Calculated properties

| Crystal | Space group | System | Method | Mean atomic volume [Å^3/atom] | expt. |
|---|---|---|---|---|---|
| SrAu2O4 | I41/a | - | PW91 | 14.4 | volume 13.88 Å³/atom (diffraction) |
| cubic CsPbBr₃ | Pm3̄m, No. 221 | - | MACE-MPA-0 (machine-learned potential) | 43.5 | volume 40.45 Å³/atom (diffraction) |
| Lu2O3 | P-4m2 | - | DFT (PBEsol) | 14.4 | Lu2O3 (I213): volume 13.94 Å³/atom (diffraction) |
| CdSn₃O₄ | Pmm2, No. 25 | under an applied pressure of 4.5 GPa | PBE+D3(BJ) | 15.6 | - |
| Hf₂TiC₃ | I4/mmm, No. 139 | - | PET-MAD-S 1.6 (machine-learned potential) | 11.8 | - |
| TlGa₂AlP₄ | Cm, No. 8 | under an applied pressure of 1.5 GPa | DFT (PBEsol) | 21.3 | - |
| ZnSc₂TiO₆ | R3, No. 146 | - | RPBE | 11.7 | - |
| ordered Sc₀.₇₅In₀.₂₅N | C2/m, No. 12 | - | DFT (PBE) | 11.9 | - |
| C40 CrSi₂ | P6₂22, No. 180 | +3% [0001] uniaxial strain | DFT (PBE) | 12.1 | unstrained CrSi2 (P6422): volume 12.02 Å³/atom (diffraction) |
| TlF | Pm3̄m, No. 221 | - | r2SCAN meta-GGA | 18.9 | TlF (Pma2): volume 21.63 Å³/atom (diffraction) |
| rhombohedral LaOF | - | - | DFT (PBEsol) | 15.5 | volume 15.96 Å³/atom (diffraction) |
| face-centered cubic Ru | - | - | DFT-LDA | 13.2 | Ru (P63/mmc): volume 13.55 Å³/atom (diffraction) |
| TaN | P6₃/mmc, No. 194 | - | DFT-LDA | 10.4 | volume 9.89 Å³/atom (diffraction) |
| MgCoO2 | Pmc21 | -1.5% biaxial strain in the (001) plane | DFT (PBEsol) | 11.4 | - |
| GeHf5N8 | Pm | - | DFT (PBE) | 15.5 | - |
| GaAl₆As₆Sb | R3m, No. 160 | -0.5% isotropic strain within the (0001) plane | PET-OMat-S+D3(BJ) (machine-learned potential) | 23.5 | - |